Simulation summary

vdW-DF-cx predicts that triclinic BiSb3P4Te4 (P1) (remark: doubtful: the gap is so narrow that the bands may be inverted) has a CBM effective mass of 0.43 m_e. DFT (r2SCAN) predicts that HfPbGe2O8 (Cmmm) (on the lattice of HfSnGe2O8) has a computed bandgap of 1.8 eV. DFT (r2SCAN) predicts that rhombohedral VO (R-3m) has a mean atomic volume of 9 Å³/atom. Measurements on VO (Fm-3m) find a volume of 8.57 Å³/atom (diffraction). DFT-PBEsol gives orthorhombic Ba2In2O5 (under uniaxial strain of +2.4% in the [100] direction, other dimensions fixed) (remark: without LO-TO splitting) a highest-frequency Γ mode without LO–TO splitting of 619 1/cm. PBEsol+DMFT predicts that tetragonal CaIrRuGe2 (I-4m2) has a maximum long-time d-shell magnetic moment in the paramagnetic phase of 0.064 μ_B, a largest instantaneous d-electron local moment of 1.424 μ_B and a quasiparticle mass renormalization of 1.071. DFT (r2SCAN) predicts that Al3P2As (I-4m2) (at 3 GPa) has a mean atomic volume of 21 Å³/atom. PET-OMAD-S (machine-learned potential) predicts that trigonal TiSi2C3 (P3m1) has a B0 of 189 GPa. rVV10 predicts that Ti2Sn3S7Se3 (P3m1) has a unit-cell edge length a of 3.678 Å, a unit-cell parameter c of 29.55 Å, a crystallographic density Dx of 4.382 g/cm^3 and a mean NN distance of 2.581 Å. DFT (r2SCAN) gives Mn3N (P6322) (remark: not the ground state) an electronic DOS in a window of about ±0.2 eV centered on the Fermi energy of 0.372 states/eV per atom, a spin polarization ratio near the Fermi energy of 12.86 % and a max. atomic spin moment ms of 2.992 μ_B. sX-LDA predicts that rhombohedral In2Al5As6Sb (R3m) ((0001) plane strained biaxially by -2.25%, remaining dimensions unchanged) has a computed bandgap of 0.0 eV. HISS gives hexagonal FeGa2Si (P63/mmc) (under biaxial strain of -1.2% in the (0001) plane) a computed bandgap of 0.0 eV. DFT (r2SCAN) predicts that tetragonal MoB (I41/amd) ((100) plane strained biaxially by +1.6%, remaining dimensions unchanged) has a minimum optical phonon frequency ω_min at the Γ point (imaginary modes negative) of 151.9 1/cm.